We ran PBEsol on CdAs2 (I4122, #98) and found that its V/N is 24.7 A^3/atom.
We ran PBEsol on La3PS2 (Immm, #71) and found that its V/N is 25.2 A^3/atom.
We ran rev-vdW-DF2 on HfSeH2 (R-3m, #166) (-3% biaxial strain in the (0001) plane) and found that its V/N is 12.1 A^3/atom.
We ran MS-B86bl on TiFeB2 (Amm2) and found that its V/N is 9.3 A^3/atom.
When V3W5 (Im-3m) (-0.75% biaxial strain in the (110) plane) is calculated with r²SCAN, the V/N is 14.7 A^3/atom.
We ran r²SCAN on AgMgRbTe2 (I-4m2, #119) and found that its V/N is 32.3 A^3/atom.
We ran HSE06 on BeCdGe2As4 (I-4) (-1% uniaxial strain along [001]) and found that its V/N is 22.3 A^3/atom.
When Bi2Au3KRb2 (R-3m, #166) (at 3 GPa) is calculated with HSE12s, the V/N is 30.5 A^3/atom.
When fcc Ir (Fm-3m) (-2.25% uniaxial strain along [111]) is calculated with GFN1-xTB (tight binding), the V/N is 15.1 A^3/atom. As measured, unstrained Ir (Fm-3m) has a volume of 14.15 Å³/atom (diffraction).
We ran vdW-DF-cx on Ti4CuC2Sb (P-6m2) and found that its V/N is 13.7 A^3/atom.
When ordered CuZn0.5Cd0.5VO4 (C2/m, #12) (+4.5% biaxial strain in the (001) plane) is calculated with PET-OMat-S (machine-learned potential), the V/N is 13.0 A^3/atom.
We ran r²SCAN on VCu2MgTe4 (I-42m, #121) and found that its V/N is 28.3 A^3/atom.
When β-Ga2O3 (C2/m, #12) (-1.5% biaxial strain in the (001) plane) is calculated with PET-OMAD-S (machine-learned potential), the V/N is 10.4 A^3/atom. Experimentally, unstrained Ga2O3 (C2/m) has a volume of 10.44 Å³/atom (273 K, diffraction).
We ran HSE06 on NbTiZr2N4 (P3m1, #156) and found that its V/N is 10.9 A^3/atom.
When TaLaBa2O6 (C2/m, #12) (-3% biaxial strain in the (001) plane) is calculated with r²SCAN, the V/N is 15.7 A^3/atom.
When SnCuY (P63mc, #186) is calculated with HISS+SOC, the V/N is 21.5 A^3/atom.